- Hf2ZrC3 in I4/mmm, no. 139, (110) surface plane, 9.3 Å thick film: DFT-r2SCAN surface energy 1.84 J/m²
- IrNi3Se8 in P-3m1, no. 164: rVV10 energy of formation -0.26 eV per atom
- Nb8Rh in I4/mmm, no. 139: DFT (LDA) density of states within about 0.2 eV of the Fermi level 0.861 states/eV per atom
- Pb3Sn2S4Se in I4mm, no. 107, (100) surface plane, 8.3 Å thick film: HISS calculated smallest direct gap 1.458 eV
- Hf4InSn in P4/mcc, no. 124, (101) surface plane, 6.5 Å thick film: SevenNet-0 (machine-learned potential) surface energy 1.23 J/m²
- Al3InAsSb3 in Cm, no. 8: DFT-HSE06 (remark: doubtful: it includes the strain energy of another functional's geometry) energy of mixing from In4AsSb3 and Al4AsSb3 in the I-42m structure 2.988 meV/atom
- Ni8Si in I4/mmm, neutral Ni vacancy (next to 11 Ni and 1 Si), 27-atom cell, Ni-rich: DFT-PBEsol defect formation energy 1.81 eV
- Li3LaAt6 in C2, no. 5: DFT-HSE06 calculated widest gap near the Fermi level 3.690 eV, calculated gap between filled and empty levels 3.690 eV
- SrPd4Ag in F-43m, no. 216, neutral palladium-site vacancy, 24-atom host supercell, chemical potentials taken from the elemental phases: DFT-r2SCAN defect formation energy 1.43 eV
- HfTa2Al2 in P4/mbm, no. 127, (101) surface plane, 10.8 Å thick film: BLYP work function 3.16 eV
- Ti5Ru6As in Immm, no. 71, (001) surface plane, 19.3 Å thick film: r²SCAN+D3(BJ) work function 4.64 eV
- Y2ZrZn3 in P-3m1, no. 164, (10-10) surface plane, 4.2 Å thick film: DFT-HSE06 (remark: doubtful: it includes the strain energy of another functional's geometry) surface energy 1.33 J/m²
- Mo2Ru2CN in Pm, neutral N-on-Ru antisite (next to 2 C and 1 N), 36-atom cell: HSEsol density of states within about 0.4 eV of the Fermi level 0.407 states/eV per atom
- Cu4Al3GaSe2Te6 in P1, no. 1: MACE-MPA-0 (machine-learned potential) shear modulus (Hill average) 20.73 GPa, Young's modulus (Hill average) 54.33 GPa, highest zone-centre vibration of the computed cell 337.4 cm⁻¹, energy of mixing from Cu2Ga2SeTe3 and Cu2Al2SeTe3 in the Cm structure -1.203 meV/atom, Poisson's ratio (Hill average) 0.310, longitudinal speed of sound in a polycrystal 3.831 km/s
- FeSi-type RuSi in P213, Fe substituting for Si, 1 in 16: HSEsol calculated widest gap near the Fermi level 0.396 eV, calculated gap between filled and empty levels 0.000 eV, net spin moment of the cell 4 μB, largest spin moment on one atom 3.585 μB [observed: undoped RuSi (P213): band gap 0.26 eV (electrical transport)]
- YSc2Al in P4mm, no. 99: DFT-r2SCAN energy of formation -0.21 eV per atom
- Fe10CoPd in C2/m, no. 12: MACE-MPA-0 (machine-learned potential) bulk modulus 194 GPa
- ScRu2Bi, (110) slab, thickness ≈ 9 Å, Os substituted for the outermost Ru: DFT-r2SCAN work function 4.10 eV
- TiV5 in Cmmm, no. 65: DFT-PBEsol volume 13.5 Å³ per atom
- La2Pt3Al4Sn in P-4m2, neutral Al-on-Pt antisite (4-fold site), 30-atom cell, from the pure elements: optPBE-vdW (remark: doubtful: it includes the strain energy of another functional's geometry) defect formation energy 1.33 eV
- RbLiCl2 in Cmcm, (100) surface, 4.1 Å film: DFT-PBEsol ionization potential 6.52 eV
- barium thioaluminate in Cccm, no. 66: DFT-r2SCAN energy of formation -1.75 eV per atom
- MgCd7Se4Te4 in P3m1, no. 156, distant dopant pair: SCAN+rVV10 calculated widest gap near the Fermi level 0.635 eV, calculated gap between filled and empty levels 0.635 eV
- Th2Al2C3 in Pnnm, no. 58, (010) surface plane, 5.8 Å thick film: DFT-r2SCAN surface energy 1.86 J/m²